Simulation summary

beta-magnesium sulphate
functional: r²SCAN
ΔEf: -2.12 eV/atom
measured: formation enthalpy = -1290 kJ/mol (powder, 298.15 K, HCl solution calorimetry by Ko and Daut)

magnesium hexafluorogermanate [#148]
functional: r²SCAN+rVV10
ΔEf: -3.18 eV/atom

intermetallic Rh₆CuIn₅ [#65]
functional: r²SCAN
ΔEf: -0.45 eV/atom

Ba₁₆LaMo₈O₄₈Sc₇ [#139]
functional: r²SCAN+U
ΔEf: -3.09 eV/atom